Computed values

When antimony pentachloride [P63/mmc] (at 0.5 GPa) is calculated with DD-RSH-CAM, the computed E_gap is 4.84 eV.
We ran PET-MAD-S 1.6 (machine-learned potential) on Ir4AgGa3 [P4/mmm] (remark: without LO-TO splitting) and found that its maximum zone-center phonon frequency (no LO-TO splitting) is 238 cm⁻¹.
We ran PBEsol on Zn2SSe [Cm] (-1% uniaxial strain along [100]) and found that its electron effective mass m* is 0.13 mₑ.
We ran PET-MAD-S 1.6 (machine-learned potential) on TlAuCdS2 [P2/c] and found that its bulk modulus K is 26 GPa.
We ran r²SCAN on Mo2Re2S3Te5 [P3m1] (at 1 GPa) and found that its computed E_gap is 0.00 eV.
We ran PET-OMat-S (machine-learned potential) on Hg2Cd3S4Te [R3m] (remark: without LO-TO splitting) and found that its maximum zone-center phonon frequency (no LO-TO splitting) is 276 cm⁻¹.
We ran PBEsol on La2YAlO6 [I4/m] (remark: doubtful) and found that its hole effective mass m_h* harmonically averaged over directions is 2.015 mₑ.
When NbPt3 [Pm-3m] is calculated with PBEsol+DMFT, the maximum long-time d-shell magnetic moment in the paramagnetic phase is 0.363 Bohr magnetons, the largest unscreened (instantaneous) d-shell local moment is 1.741 Bohr magnetons and the quasiparticle mass renormalization is 1.166.
When Hf2ZrSe4Te2 [P-3m1] is calculated with LDA, the density of states within about 0.2 eV of the Fermi energy is 0.206 states/eV per atom.
Measurements on unstrained NaLiZnS2 (alloy, P-3m1) find a band gap of 3.41 eV (UV-Vis transmission). When NaLiZnS2 [P3m1] (ε_biax = +1.5% in the (0001) plane, all other strains zero) is calculated with HSE06, the computed min. direct gap is 2.901 eV and the hole effective mass m_h* harmonically averaged over directions is 0.758 mₑ.
We ran SevenNet-0 (machine-learned potential) on B5P2BiSb2 [R3m] and found that its enthalpy of formation is 0.26 eV per atom.
When unstrained Fe3O4 (Fd-3m) is measured, the density is 5.2 g/cm³ (293 K). We ran r²SCAN on magnetite (iron(II,III) oxide) [Fd-3m] (+1% [110] uniaxial strain) and found that its density ρ is 5.261 g/cm^3, its mean nearest-neighbour (NN) spacing is 1.926 Å, its minimum distance from Fe to its nearest neighbors is 1.875 Å, its d_max from Fe to its first coordination shell is 2.076 Å and its ⟨ε_⊥⟩ is -0.301 %.
We ran r²SCAN on Ni8AuInSn2 [P3m1] and found that its density of states within about 0.4 eV of the Fermi energy is 0.824 states/eV per atom.
When Ca2SnO4 [Pbam] (-1.5% biaxial strain in the (010) plane) is calculated with PBEsol, the energy difference ΔE with respect to the unstrained lattice is 4.460 meV per atom and the avg. in-plane stress (+ = tension) is -3.484 GPa.
We ran HSE06 on α-sodium monouranate and found that its computed min. direct gap is 3.896 eV and its hole effective mass m_h* harmonically averaged over directions is 3.191 mₑ.
When TiCu2Al [P63/mmc] ((0001) plane strained biaxially by -1.5%) is calculated with PBEsol, the density of states within about 0.2 eV of the Fermi energy is 0.451 states/eV per atom, the energy difference ΔE with respect to the unstrained lattice is 6.837 meV per atom and the avg. in-plane stress (+ = tension) is -5.019 GPa.
We ran r2SCAN+SOC on ScSi [Pnma] and found that its cell volume per atom is 18.1 Å3/atom.
We ran PBEsol+SOC on KNiAu3C6N6 [P312] and found that its highest spin moment of any atom is 1.557 Bohr magnetons and its maximum absolute local orbital moment is 0.107 Bohr magnetons.
When KBiSn2O6 [R3] is calculated with PBEsol, the enthalpy of formation is -1.62 eV per atom.
We ran r²SCAN on PdAuAl2 [Fm-3m] and found that its enthalpy of formation is -0.60 eV per atom.
When C12H12S4 [P21/c] (at 2 GPa) is calculated with TASK (remark: doubtful), the electron effective mass m* is 6.56 mₑ.
Experiment gives AgAlS2 (chalcopyrite, I-42d) a refractive index of 2.3. We ran HSEsol on AgAlS2 [R3m] and found that its E_onset (α = 10 μm⁻¹) is 3.617 eV, its R(589 nm) is 21.13 %, its n at 589 nm is 2.702, its 589 nm extinction coefficient is 0.000, its n at 193 nm is 2.888 and its 193 nm extinction coefficient is 1.306.
When CuAgCdSiSe2Te2 [P1] is calculated with r²SCAN, the hole effective mass m_h* harmonically averaged over directions is 0.256 mₑ.
When cubic Mn3Ga [Fm-3m] (+1% biaxial strain in the (111) plane) is calculated with LDA, the cell volume per atom is 11.3 Å3/atom.